Crystal, Space group, System, Method, Remark, Result, experimental value
rutile-type TaO2, -, +2.25% uniaxial deformation along [100], r2SCAN, -, density of electronic states g(E) within roughly 0.2 eV on either side of the Fermi level 0.351 states/eV per atom; strain energy 3.302 meV/atom; applied uniaxial stress (σ > 0 for tension) 4.406 GPa, -
tetragonal CuTa4W5, "P4/mmm, no. 123", -, LAK, -, density of electronic states g(E) within roughly 0.2 eV on either side of the Fermi level 0.574 states/eV per atom, -
cubic MgTaCo2, "Fm-3m, no. 225", -, SCAN, -, density of electronic states g(E) within roughly 0.2 eV on either side of the Fermi level 0.360 states/eV per atom; Fermi-surface average of vF 4.623 10⁵ m/s; spin polarization P close to the Fermi level 79.59 %; largest atomic spin magnetic moment 0.867 μB, -
cubic Y3SiC, "Pm-3m, no. 221", -, PBEsol, -, density of electronic states g(E) within roughly 0.2 eV on either side of the Fermi level 0.409 states/eV per atom, -
Y5Ga4, C2/m, on the lattice of La5Ga4, LDA, -, density of electronic states g(E) within roughly 0.2 eV on either side of the Fermi level 0.901 states/eV per atom, -
tetragonal Hf8NiPd, "P4/mmm, no. 123", +1% uniaxial deformation along [110], PBEsol, -, density of electronic states g(E) within roughly 0.2 eV on either side of the Fermi level 1.012 states/eV per atom; strain energy 0.665 meV/atom; applied uniaxial stress (σ > 0 for tension) 1.070 GPa, -
tetragonal Ba2FeTaO6, "P4/mmm, no. 123", -, PBEsol, not the ground state, density of electronic states g(E) within roughly 0.2 eV on either side of the Fermi level 0.241 states/eV per atom; spin polarization P close to the Fermi level -49.93 %; largest atomic spin magnetic moment 3.323 μB, -
Zr6RuGa2, P-62m, -, HSEsol, -, density of electronic states g(E) within roughly 0.2 eV on either side of the Fermi level 0.762 states/eV per atom; isotropic shear modulus μ (Hill approximation) 58.96 GPa; isotropic Young's modulus in the Voigt–Reuss–Hill (VRH) scheme 152.5 GPa; elastic stiffness coefficient c11 202.5 GPa; elastic stiffness coefficient c12 93.73 GPa; elastic stiffness coefficient c13 80.33 GPa, -
NbTiMoS6, P3m1, +2% biaxial strain in the (0001) plane, rVV10, "doubtful: the average over energy may be far from the value at the Fermi level itself, and can even change the other way", density of electronic states g(E) within roughly 0.2 eV on either side of the Fermi level 0.569 states/eV per atom, -
tetragonal Mn2Co4SiGe, "P4/mmm, no. 123", -, WC, -, density of electronic states g(E) within roughly 0.2 eV on either side of the Fermi level 0.312 states/eV per atom; spin polarization P close to the Fermi level 97.46 %; largest atomic spin magnetic moment 2.972 μB, -
MgVCo4Ga2, P4/mmm, -, PBEsol+SOC, -, density of electronic states g(E) within roughly 0.2 eV on either side of the Fermi level 0.797 states/eV per atom; largest atomic spin magnetic moment 0.269 μB; maximum absolute local orbital moment 0.005 μB, -
trigonal Nb2GeSTe, "P3m1, no. 156", -, HSE06+D3(BJ), -, density of electronic states g(E) within roughly 0.2 eV on either side of the Fermi level 0.318 states/eV per atom, -
orthorhombic ZrTe3Se, "Ama2, no. 40", -, mTASK, -, density of electronic states g(E) within roughly 0.2 eV on either side of the Fermi level 0.089 states/eV per atom, -
monoclinic RuFeP2, "P21/m, no. 11", -, PBEsol+SOC, -, density of electronic states g(E) within roughly 0.2 eV on either side of the Fermi level 0.449 states/eV per atom; largest atomic spin magnetic moment 0.306 μB; maximum absolute local orbital moment 0.003 μB, -
monoclinic RuTa3, "P21/m, no. 11", -, PBEsol, doubtful: it relaxed to a cell whose proportions differ from the given one's by over 8%, density of electronic states g(E) within roughly 0.2 eV on either side of the Fermi level 0.607 states/eV per atom, -
WP, I41md, -, PBEsol, -, density of electronic states g(E) within roughly 0.2 eV on either side of the Fermi level 0.530 states/eV per atom; Fermi-surface average of vF 4.826 10⁵ m/s; isotropic shear modulus μ (Hill approximation) 124.6 GPa; isotropic Young's modulus in the Voigt–Reuss–Hill (VRH) scheme 322.7 GPa; total energy with respect to the Pnma structure 13.71 meV/atom; Poisson's ratio (Voigt–Reuss–Hill average) 0.294, -
orthorhombic Cr2CoB2, "Immm, no. 71", -, LDA, -, density of electronic states g(E) within roughly 0.2 eV on either side of the Fermi level 0.710 states/eV per atom, -
rhombohedral Al2Pt3Cu2, "R3m, no. 160", -, PBEsol, doubtful, density of electronic states g(E) within roughly 0.2 eV on either side of the Fermi level 0.361 states/eV per atom, -
Mn4Pt2CuAg, C222, +1% biaxial strain in the (001) plane, r2SCAN, -, density of electronic states g(E) within roughly 0.2 eV on either side of the Fermi level 0.365 states/eV per atom; largest atomic spin magnetic moment 3.797 μB, -
tetragonal USbTe, "P4/nmm, no. 129", -, HSE06, -, density of electronic states g(E) within roughly 0.2 eV on either side of the Fermi level 0.297 states/eV per atom; spin polarization P close to the Fermi level 55.58 %; largest atomic spin magnetic moment 2.702 μB, "ordered moment = 1.93 μB (tetragonal P4/nmm, single crystal, for U, magnetization)"
tetragonal UNBr, "P4/nmm, no. 129", -, vdW-DF2, doubtful, density of electronic states g(E) within roughly 0.2 eV on either side of the Fermi level 1.099 states/eV per atom; spin polarization P close to the Fermi level 100 %, -
CuNi2AuIn2, Cmmm, on the lattice of PdNi2AuIn2, TPSS, -, density of electronic states g(E) within roughly 0.2 eV on either side of the Fermi level 0.591 states/eV per atom, -
tetragonal SnTe, "I41md, no. 109", -, BLYP, -, density of electronic states g(E) within roughly 0.2 eV on either side of the Fermi level 0.158 states/eV per atom; Fermi-surface average of vF 2.892 10⁵ m/s, -
Re2SSeTe2, P3m1, on the lattice of W2SSeTe2, LDA, -, density of electronic states g(E) within roughly 0.2 eV on either side of the Fermi level 0.866 states/eV per atom, -